HLE17 predicts that MgAg2SnSSe3 in Cm, No. 8 has a CBM effective mass of 0.21 mₑ.
GGA-PBEsol predicts that InGaTe2 in I4/mcm, No. 140 (-1% [100] uniaxial strain) has a length of lattice vector c of 6.691 Å, a D_calc of 6.439 g cm⁻³, an average nearest-neighbor distance of 2.828 Å, a minimum distance from Ga to its nearest neighbors of 2.655 Å, a maximum first-shell bond length around gallium of 2.655 Å and a mean strain normal to the load axis of 0.239 %.
HSE06 hybrid DFT predicts that InGa3P3As in R3m (-1.5% biaxial strain in the (0001) plane) has a calculated bandgap of 1.19 eV.
AM05 predicts that Cd4HgSe5 in R3m, No. 160 (8 GPa) has a calculated minimum direct band gap of 0.502 eV.
GGA-PBEsol predicts that Mo2Si3C5 in R3m, No. 160 has a heat of formation of 0.19 eV per atom.
rev-vdW-DF2 gives ZrOTe in P4/nmm, No. 129 a mean atomic volume of 20.2 Å³ per atom.
HSE06 hybrid DFT gives Ta2MoB4 in Immm, No. 71 a calculated bandgap of 0.00 eV.
MACE-MPA-0 (machine-learned potential) predicts that Cu2Ge2STe3 in R3m (remark: without LO-TO splitting) has an ω_max(Γ) of 185 cm⁻¹.
vdW-DF2 predicts that Lu3GaN in Pm-3m, No. 221 has a density of states N(E) averaged over approximately EF ± 0.2 eV of 0.401 states/eV per atom.
OFR2 predicts that FePd3 in I4/mmm, No. 139 (remark: doubtful: it includes the strain energy of another functional's geometry) has a heat of formation of -0.08 eV per atom. Experiment gives FePd3 (Pm-3m) a formation enthalpy of -63.99 kJ/mol (high-temperature direct synthesis calorimetry).
GGA-PBEsol predicts that InGa2N3 in I-4m2, No. 119 has a calculated bandgap of 0.69 eV.
HSE06 hybrid DFT gives Ca3MgAs2N6 in P1 (remark: doubtful: it includes the strain energy of another functional's geometry) an E_mix (ref. Mg2AsN3 and Ca2AsN3, both Cmc21) of 20.19 meV atom⁻¹.
PBEsol+D3 predicts that Ca3Mg3In2 in P-62m, No. 189 (remark: doubtful) has a density of states N(E) averaged over approximately EF ± 0.2 eV of 0.559 states/eV per atom.
DFT-LDA predicts that Cd2Zn5S4Se3 in R3m, No. 160 (remark: doubtful: it includes the strain energy of another functional's geometry) has a heat of formation of -0.72 eV per atom.
MGGAC predicts that BiSbSe3 in R3m, No. 160 (3 GPa) has a calculated bandgap of 0.48 eV.
DFT-LDA predicts that tungsten digermanide in I4/mmm, No. 139 has a density of states N(E) averaged over approximately EF ± 0.2 eV of 0.278 states/eV per atom and an average Fermi velocity of 4.668 10⁵ m/s.